[HSE06@PBE] In4Ga4SSe7 in P3m1, at 2 GPa: calculated smallest direct gap = 1.170 eV
[HSE06] ScIn2GaO6 in R3: calculated smallest direct gap = 3.886 eV
[r²SCAN] TiSiO4 in P2: calculated smallest direct gap = 4.501 eV
[PBEsol] alpha-LiBO2, -2.25% uniaxial strain along [001]: calculated smallest direct gap = 5.697 eV; vs measured: unstrained LiBO2 (P21/c): optical gap = 7.56 eV (vacuum-UV transmission cutoff)
[HSE06@PBE] Ga3P2As in P3m1, +3% shear strain between [11-20] and [0001]: calculated smallest direct gap = 2.045 eV
[PBE0@PBE] Li4Cd2SnGeS8 in Pm: calculated smallest direct gap = 3.887 eV
[LDA] MgZnO2 in P-4m2: calculated smallest direct gap = 1.834 eV; vs measured: MgZnO2 (alloy, P63mc): band gap = 4.5 eV (film)
[HSE06] ScLuAl2O6 in P21/c, at 9 GPa: calculated smallest direct gap = 5.000 eV
[revPBE+U] HfTiS4 in P-4m2: calculated smallest direct gap = 0.752 eV
[HSE06@PBE] GeSnO4 in Cmmm, +3% uniaxial strain along [010]: calculated smallest direct gap = 2.601 eV
[MS2] K4CdP2 in R-3m, -1.6% uniaxial strain along [11-20]: calculated smallest direct gap = 1.241 eV
[r2SCAN0] AlTaO4 in Cmmm: calculated smallest direct gap = 4.511 eV
[RPBE] GaAlSb2 in P3m1 (remark: doubtful: the gap is so narrow that the bands may be crossed or inverted): calculated smallest direct gap = 0.068 eV
[HSE06@PBE] Mo2Se3Te in P3m1, -1.5% biaxial strain in the (0001) plane: calculated smallest direct gap = 1.700 eV; vs measured: Mo2Se3Te (alloy, P63/mmc): optical gap = 1.42 eV (1 layer, photoluminescence peak)
[HSE06@PBE] MgCdZn2O4 in Pm, +2% uniaxial strain along [001]: calculated smallest direct gap = 2.370 eV
[vdW-DF-cx] Sn2Ge3SiN8 in Cm, +1% biaxial strain in the (001) plane: calculated smallest direct gap = 1.071 eV
[HSEsol] MgHg3S4 in Pm: calculated smallest direct gap = 1.165 eV
[HSE06] alpha-NaVO3, -0.5% biaxial strain in the (100) plane: calculated smallest direct gap = 4.834 eV; vs measured: unstrained NaVO3 (C2/c): band gap = 3.1 eV (powder, 295 K, diffuse reflectance)
[r²SCAN] InGaO3 in R3c, +4.5% uniaxial strain along [0001]: calculated smallest direct gap = 2.255 eV; vs measured: unstrained InGaO3 (β-Ga2O3 type, C2/m): band gap = 3.3 eV (approximate)
[HSE06@PBE] Mo2S3Se, ultrathin sheet: calculated smallest direct gap = 2.296 eV
[HSE06] CdInS2Cl in P2/m: calculated smallest direct gap = 1.813 eV
[r²SCAN] Mg2Zn2SeTe3 in Fmm2: calculated smallest direct gap = 2.042 eV
[PW91] K3SbTe4 in R3c: calculated smallest direct gap = 0.361 eV
[HSE06@PBE] H2CdO2 in P-3m1, -1% uniaxial strain along [0001]: calculated smallest direct gap = 3.659 eV
[HSE06@PBE] cubic Na2S, +1.6% biaxial strain in the (001) plane, other dimensions held: calculated smallest direct gap = 3.255 eV
[LDA] Ga3AlO6 in Cm, -2% uniaxial strain along [010]: calculated smallest direct gap = 2.830 eV; vs measured: Al0.5Ga1.5O3 (alloy, monoclinic beta, C2/m): band gap = 5.15 eV (film, XPS energy loss onset)
[mBJ] GeC2O6 in C222: calculated smallest direct gap = 6.347 eV
[PBEsol] SnSi3C4 in P3m1, +1.5% biaxial strain in the (0001) plane: calculated smallest direct gap = 2.601 eV
[PBE+D3(BJ)] LiSbO2 in P4mm: calculated smallest direct gap = 1.556 eV
[PBE0] NaCu3O2 in R-3m: calculated smallest direct gap = 3.356 eV
[PBEsol] Ge9Si in R3m, -3.6% biaxial strain in the (0001) plane, other dimensions held (remark: doubtful: the gap is so narrow that the bands may be crossed or inverted): calculated smallest direct gap = 0.531 eV
[LDA (VWN)] SnGeS2, ultrathin sheet, on the lattice of SnGeSe2: calculated smallest direct gap = 1.593 eV